First-principles data

[DFT-r2SCAN] Hf4Nb2Sn3C3 (space group C2/c): computed bandgap = 0.00 eV
[DFT-r2SCAN] Np2PuO6 (space group Immm): m_h* (∥ b) = 29 m₀, hole mass parallel to the c-axis = 43 m₀
[DFT-r2SCAN] LaMgCu (space group C2/m): cell volume per atom = 24.6 Å³ per atom
[r²SCAN+rVV10] CsLiO (space group Cmce): in-plane effective electron mass m*_e,∥ = 0.61 m₀, n-type DOS effective mass = 1.2 m₀, conduction-band effective DOS at 300 K = 3.1e+19 per cm³, gap to the next-higher conduction band = 0.19 eV, valence-band hole effective mass = 4.2 m₀, hole effective mass parallel to the layers = 3.1 m₀
[r²SCAN+rVV10] C14H18Cl2N2Pd (space group P-1): mean Bader charge on nitrogen atoms = -1.27 e, mean Bader charge on hydrogen atoms = 0.06 e, mean Bader charge on palladium atoms = 0.74 e, mean Bader charge on carbon atoms = 0.13 e, mean Bader charge on chlorine atoms = -0.57 e
[DFT-r2SCAN] RhPSe (space group Pca21): cell volume per atom = 16.5 Å³ per atom
[DFT-r2SCAN] Rb3K4AgF8 (space group C2/m): effective mass of electrons = 0.73 m₀
[r²SCAN+U+rVV10 shifted to the HSE06 gap] KAgMnCl4 (space group P21/m): refractive index for 589 nm light polarised parallel to the b-axis = 1.76, index of refraction at 47° to the a-axis for a wavelength of 589 nm = 1.78, principal refractive index at 589 nm (axis inclined 32° to c) = 1.80
[r²SCAN+rVV10] Pd2Te3 (space group R-3c): reflectance at 450 nm = 65 %, reflectance at 550 nm = 63 %, reflectance at 633 nm = 59 %, reflectance at 650 nm = 58 %
[r²SCAN+rVV10] C12H14N2S6 (space group P-1): mean Bader charge on carbon atoms = 0.03 e, mean Bader charge on hydrogen atoms = 0.03 e, mean Bader charge on nitrogen atoms = -1.29 e, mean Bader charge on sulfur atoms = 0.29 e
[DFT-r2SCAN] Ta3SiC (space group Cmcm): stiffness matrix element C11 = 384 GPa, stiffness matrix element C12 = 200 GPa, stiffness matrix element C13 = 181 GPa, stiffness matrix element C22 = 346 GPa, stiffness matrix element C23 = 167 GPa, stiffness matrix element C33 = 493 GPa
[DFT-r2SCAN] MnAmOTe2 (space group C2/m): ΔH_f = -1.55 eV/atom
[DFT-r2SCAN] SnPO4 (space group P21/c): n-type DOS effective mass = 2.8 m₀, conduction-band effective DOS at 300 K = 1.2e+20 per cm³, gap to the next-higher conduction band = 0.00 eV, valence-band hole effective mass = 6.6 m₀, valence band DOS mass = 6.2 m₀, valence-band effective DOS at 300 K = 3.9e+20 per cm³
[DFT-r2SCAN] BaGeF (space group R-3m): total solar absorptance of an opaque surface = 67 %, fraction of daylight transmitted by a 10-nm-thick film = 43 %, hyperbolic spectral bandwidth Δ(ħω) = 0.00 eV, average interband ε₂ between 800 and 2500 nm = 2.7
[DFT-r2SCAN] Pb2NiUS5 (space group Cmc21): computed E_CBM − E_VBM in the gapped spin channel = 1.52 eV
[r²SCAN+rVV10 shifted to the HSE06 gap] NaTl3Np3S8 (space group R-3m): static index of refraction (electronic only) = 2.54, ε_∞ = 6.45, optical constant n at 589 nm = 2.80, Δn(λ → ∞) = 0.112, double refraction for 589 nm light = 0.232, direct optical absorption onset E_onset at 1 μm⁻¹ = 2.31 eV
[r²SCAN+SOC] 2H-AgGaO2: valence-band spin splitting Δ_v = 0.00 meV, spin-splitting coefficient α_VB = 0.00 eV Å, CB spin splitting = 0.00 meV, linear spin-splitting coefficient of the conduction band = 0.00 eV Å
[DFT-r2SCAN] Pr2Ni12P7 (space group P-6): Ni–P nearest-neighbor distance = 2.13 Å, Pr–P nearest-neighbor distance = 2.93 Å
[DFT-r2SCAN] ScNiAl2 (space group Cmcm): L* (CIELAB colour) = 78, CIE 1976 a* coordinate = 0.00, CIELAB b* = 5, C* value in CIELAB color space = 5
[r²SCAN+U] kroehnkite Na2Cu(SO4)2·2H2O: cell volume per atom = 10.0 Å³ per atom [experiment: volume = 10.13 Å³/atom (diffraction)]
[r²SCAN+rVV10] Au2IBr (space group P2/c): energy above the convex hull = 35 meV per atom, cohesion energy = 2.69 eV/atom, D_calc = 8.22 g/cm3, formation energy per atom including spin-orbit coupling = -0.011 eV/atom
[DFT-HSE06] MnSiF6·6H2O (space group P-3): computed direct band gap = 5.26 eV
[DFT-r2SCAN] ZnTiO3 (space group Cmc21): energy above the convex hull = 69 meV per atom, cohesion energy = 5.53 eV/atom, D_calc = 5.08 g/cm3 [experiment: ZnTiO3 (R-3): density = 5.12 g/cm³ (298 K)]
[DFT-r2SCAN] Ba2GeSi3O10 (space group P21): hole mass parallel to the c-axis = 3.4 m₀, m_h* (∥ b) = 13 m₀, m_h* normal to the bc plane = 24 m₀